Computed values

We ran rigid-ion Morse (force field) on BaCaTi2O6 (space group Imm2, #44) (under uniaxial strain of -3% in the [100] direction) (remark: doubtful) and found that its E(ε) − E(0) is 9.195 meV atom⁻¹ and its axial stress under uniaxial loading (tensile positive) is -8.248 GPa. We ran PET-OMAD-S (machine-learned potential) on BaSrHf2O6 (space group I-42m, #121) and found that its V/N is 13.9 A^3/atom. We ran PBEsol on SiGe (space group P6_3mc, #186) (under biaxial strain of -4.5% in the (11-20) plane) and found that its out-of-plane strain ε⊥ for the (11-20) orientation is 3.515 %. When Pt3CoSi4 (space group P21/m) (+2% biaxial strain in the (010) plane) is calculated with PBEsol, the V/N is 14.2 A^3/atom. Experiment gives RuSe2 (Pa-3) a volume of 17.42 Å³/atom (diffraction). When RuSe2 (ruthenium diselenide) (space group Pnnm, #58) is calculated with PBE, the V/N is 18.9 A^3/atom. We ran PBE+D3(BJ) on NbTaS2Se2 (space group P3m1, #156) and found that its mean density of states in a window of roughly ±0.2 eV centred on EF is 0.831 states/eV per atom. When unstrained NiGe (Pnma) is measured, the volume is 13.40 Å³/atom (diffraction). When orthorhombic nickel monogermanide (space group Pnma, #62) (under biaxial strain of +3% in the (001) plane) is calculated with PET-MAD-S 1.6 (machine-learned potential), the V/N is 13.6 A^3/atom. When YGaN2 (space group P3m1, #156) (under biaxial strain of -1.2% in the (0001) plane) is calculated with PBEsol, the static dielectric constant κ is 13.8. When LaMnAsBi (space group I4/mmm, #139) is calculated with PBE, the formation energy per atom is -0.64 eV atom⁻¹. Experimentally, CrSBr (FeOCl-type layered, Pmmn) has a = 3.5, b = 4.78 Å (powder, X-ray pair distribution function refinement, on the paper's own axes). Experimentally, unstrained CrSBr (Pmmn) has a density of 4.099 g/cm³ (single crystal, 294 K, X-ray density, single-crystal X-ray diffraction). We ran rev-vdW-DF2 on CrSBr (space group Pmmn) (+1.6% uniaxial strain along [001]) and found that its lattice parameter a is 3.516 Å, its length of lattice vector b is 4.702 Å, its lattice constant c is 8.105 Å, its crystallographic density Dx is 4.063 g/cm^3, its ⟨dNN⟩ is 2.423 Å and its minimum first-shell distance around S is 2.380 Å. We ran GLLB-SC on CaCl2-type CaBr2 (space group Pnnm) (+1% uniaxial strain along [010], other dimensions held) and found that its conduction-band effective mass is 0.36 m_e. When K3RbSeTe4 (space group R3m, #160) is calculated with MACE-MPA-0 (machine-learned potential), the formation energy per atom is -0.58 eV atom⁻¹. When Al3GaP4 (space group Cm, #8) is calculated with PBE, the computed minimum direct band gap is 1.762 eV. As measured, Au2O3 (Fdd2) has a formation enthalpy of -13 kJ/mol (powder, differential scanning calorimetry of thermal decomposition). When Au2O3 (digold trioxide) (space group Fdd2, #43) is calculated with LAK (remark: doubtful: it includes the strain energy of another functional's geometry), the formation energy per atom is -0.26 eV atom⁻¹. When HfSiC2 (space group R3m, #160) (under uniaxial strain of +1% in the [1-100] direction) is calculated with r²SCAN, the orientationally averaged effective hole mass (harmonic average) is 1.048 m_e. Experiment gives TiO2 (Pbcn) an optical gap of 3.18 eV (nanostructure, roughly, taken as an indirect gap, at an unstated temperature, by EELS and diffuse reflectance, on a nanocrystalline powder). We ran HSE06 on titania-II and found that its computed Eg is 4.19 eV. We ran LAK on Sr2TiNbO6 (space group P4/mmm, #123) (under biaxial strain of +1.6% in the (100) plane) and found that its mean density of states in a window of roughly ±0.2 eV centred on EF is 0.233 states/eV per atom. When Ca2GaSb (space group Amm2, #38) is calculated with PBE+D3(BJ), the mean density of states in a window of roughly ±0.2 eV centred on EF is 0.651 states/eV per atom and the Fermi velocity averaged over the Fermi surface is 3.453 10⁵ m/s. When NiAl7 (space group I4/mmm, #139) (under biaxial strain of +2.4% in the (001) plane) is calculated with PBE, the mean density of states in a window of roughly ±0.2 eV centred on EF is 0.326 states/eV per atom. When TlPbI3 (space group Cmcm) (+1.5% shear strain between [001] and [100]) is calculated with LDA, the conduction-band effective mass is 0.35 m_e. We ran LDA on InSc3O6 (space group Cm, #8) and found that its computed Eg is 3.48 eV. We ran HSE06@PBE on Al4Se3S (space group P3m1, #156) and found that its computed Eg is 1.94 eV. When KNbO3 (P4mm) is measured, the volume is 12.98 Å³/atom (diffraction). We ran PBE on rhombohedral perovskite potassium niobium oxide and found that its V/N is 13.4 A^3/atom. When Pb2MgF6 (space group P-3m1, #164) is calculated with HSE06@PBE, the computed Eg is 5.83 eV. When MnPtGa (space group P6_3/mmc, #194) (under biaxial strain of -2.4% in the (0001) plane) is calculated with LDA, the out-of-plane strain ε⊥ for the (0001) orientation is 1.960 %. When NbW2MoSi8 (space group P2/m) (+2.25% biaxial strain in the (010) plane) is calculated with LDA (remark: doubtful), the E(ε) − E(0) is 17.38 meV atom⁻¹. When Cs2CuO2 (I4/mmm) is measured, a = 3.977, c = 14.559 Å (diffraction). When Cs2CuO2 (space group I4/mmm, #139) is calculated with PBEsol, the crystallographic density Dx is 4.788 g/cm^3, the ⟨dNN⟩ is 2.236 Å, the lattice parameter a is 4.289 Å, the lattice constant c is 13.62 Å and the avg. NN distance at the Cu site (2 neighbors) is 1.727 Å. We ran r²SCAN on NbWCN (space group Pmm2) (-3% biaxial strain in the (010) plane) and found that its lowest zone-centre optic mode frequency (negative when imaginary) is 213.2 cm^-1. We ran PBE on a two-dimensional crystal of Y2Ge2S5 and found that its ⟨dNN⟩ is 2.693 Å, its thickness t measured between outermost atomic centres is 12.35 Å, its lattice parameter a is 3.960 Å and its avg. NN distance at the Y site (6 neighbors) is 2.767 Å. We ran SevenNet-0 (machine-learned potential) on Li2TaSbO6 (space group R3) and found that its C44 is 106.0 GPa, its ν_VRH is 0.220, its longitudinal sound velocity vl (polycrystalline) is 6.255 km s⁻¹, its transverse wave speed cT in a polycrystalline solid is 3.746 km s⁻¹ and its Debye temperature derived from elastic moduli is 558.6 K. We ran PBEsol on BaAl2ZrO6 (space group R32, #155) (under 3 GPa) and found that its lattice parameter a is 5.324 Å, its lattice constant c is 13.03 Å, its crystallographic density Dx is 5.894 g/cm^3, its ⟨dNN⟩ is 1.987 Å, its minimum first-shell distance around Al is 1.864 Å and its longest Al–neighbour distance in the first coordination sphere is 2.003 Å. We ran LDA on ZnSnO2 (space group P4mm, #99) and found that its C11 is 104.6 GPa, its C12 is 94.94 GPa, its C13 is 7.42 GPa, its C33 is 20.53 GPa and its C44 is -8.93 GPa.